Simulation summary

## otavite (CdCO3), B_C, x_B = 16.7%
DFT-PBEsol results
remark: doubtful: the moment doesn't fit the electron count, so bands are partly filled on this k-mesh
total magnetic moment per cell: 0.883 μ_B
largest local spin magnetic moment μ_spin: 0.139 μ_B

## ZrSnS4 (1 1 0) surface (Imma), 7.6 Å thick film
DFT-r2SCAN results
remark: doubtful: it includes the strain energy of another functional's geometry
γ_surf: 0.4 J/m^2

## ScNbPS2 (R3m), sheet, 1 layer
PBE+D3(BJ) results
density of states N(E) averaged over approximately EF ± 0.2 eV: 0.426 states/eV per atom

## Sn2Si2Ge3C (Cm), (010) surface, 5.8 Å film
DFT-r2SCAN results
work function Φ: 4.6 eV

## YSc2InN4 (1 0 0) surface (I-4m2), 11.6 Å thick film
PET-OMat-S (machine-learned potential) results
γ_surf: 0.9 J/m^2

## Na5Cl3I2 (1 0 0) surface (C2/m), 12.3 Å thick film
HSE06@PBE results
E_vac − E_CBM: 2.7 eV

## YScInN3 (Imm2)
PET-OMAD-S (machine-learned potential) results
remark: without LO-TO splitting
maximum zone-center phonon frequency (no LO-TO splitting): 534 cm⁻¹

## Cu2FeGeS4 (I-42m), Al substituting for Ge, 1 in 4
DFT-PBE results
remark: not the ground state
density of states N(E) averaged over approximately EF ± 0.4 eV: 0.358 states/eV per atom
near-EF spin polarization: -31.82 %
total magnetic moment per cell: 15.97 μ_B
largest local spin magnetic moment μ_spin: 3.094 μ_B

## ZrSn2S6, V_Sn^{0} in a sheet, 27-atom host supercell, chemical potentials taken from the elemental phases
DFT-PBE results
remark: doubtful: it includes the strain energy of another functional's geometry
defect formation enthalpy ΔHf: 3.0 eV

## ilmenite-type ZnGeO3, Sb_Ge, 1 in every 8 substituted
r²SCAN+rVV10 results
calculated largest Eg near the Fermi energy: 2.671 eV
calculated gap between the highest occupied and lowest unoccupied levels: 0.000 eV

## CSi3 (P-4m2), neutral C vacancy, 32-atom cell, Si-rich
PBE+D3 results
remark: doubtful: it includes the strain energy of another functional's geometry
defect formation enthalpy ΔHf: 2.2 eV

## LiGe2N3 (1 1 0) surface (Cmc21), 4.8 Å thick film
HSE06+D3(BJ) results
calculated minimum direct band gap: 3.421 eV
measured: LiGe2N3 (Cmc21): optical gap 3.9 eV (at room temperature, by diffuse reflectance, on a powder)

## SnSSe, two-dimensional crystal
DFT-PBEsol results
remark: doubtful
ionization energy: 6.3 eV

## RhSn (P213)
PET-OMat-S (machine-learned potential) results
E_f: -0.4 eV/atom

## TaNiAl2 (I-4m2)
PET-OMat-S (machine-learned potential) results
B0: 145 GPa

## YInN2 (I41/amd), (001) surface, 9.3 Å film
DFT-HSE06 results
remark: doubtful: the step to a band edge, which was taken from another method's bands, may not hold here
ionization energy: 4.2 eV

## InGa2PAs2 (1 0 0) surface (Imm2), 8.1 Å thick film
DFT-PBEsol results
ionization energy: 5.0 eV

## kesterite Ag2ZnSiSe4 (1 0 0) surface, 12.0 Å thick film
MACE-MPA-0 (machine-learned potential) results
γ_surf: 0.4 J/m^2

## ZrNb2 (Fd-3m), V_Nb^{0}, cell size N_atoms = 24
DFT-PBEsol results
density of states N(E) averaged over approximately EF ± 0.4 eV: 1.278 states/eV per atom

## Ti2ZnSi (Pmmm)
DFT (LDA) results
density of states N(E) averaged over approximately EF ± 0.2 eV: 0.774 states/eV per atom

## fcc Ag
DFT (LDA) results
mean Fermi speed: 14.29 10⁵ m/s

## spinel ZnGa2O4, Ga_Zn^{0}, cell size N_atoms = 28
SCAN results
remark: doubtful
total magnetic moment per cell: 0.222 μ_B
largest local spin magnetic moment μ_spin: 0.048 μ_B

## α-quartz GeO2 (0001) surface (P3121), 17.1 Å thick film
DFT-PBEsol results
distance between the top and bottom atomic planes of the slab: 14.61 angstrom

## CsBaI3 (1 0 0) surface (Pnma), 9.1 Å thick film
HSE06@PBE results
calculated energy band gap: 4.6 eV

## Ca3Cu8 (Im-3m)
DFT-PBEsol results
calculated gap between the highest occupied and lowest unoccupied levels: 0.000 eV

## AuCd, (11-20) film, about 8 Å thick
DFT-PBE results
work function Φ: 4.3 eV

## wurtzite MgS (10-10) surface, 10.5 Å thick film
DFT (LDA) results
γ_surf: 0.7 J/m^2

## CaF2-type CoSi2, N_i^{0}, supercell size: 24 atoms, chemical potential limit: Co-rich
DFT-PBE results
remark: doubtful: it includes the strain energy of another functional's geometry
defect formation enthalpy ΔHf: 1.8 eV

## WS2O (P4/mmm)
DFT-r2SCAN results
mean atomic volume: 21 Å^3/atom

## Ga3AlAs4 (11-20) surface (P3m1), 6.0 Å thick film
DFT-PBEsol results
E_vac − E_CBM: 4.6 eV

## CdZnNCl (R3m)
MACE-MPA-0 (machine-learned potential) results
GH: 11.77 GPa
Hill-averaged Young's modulus: 31.02 GPa
elastic stiffness constant C11: 78.89 GPa
elastic stiffness constant C12: 19.25 GPa
elastic stiffness constant C13: 3.92 GPa
elastic stiffness constant C33: 53.26 GPa

## Al2SeS (R3m), sheet, 1 layer
HSE06@PBE results
calculated minimum direct band gap: 3.476 eV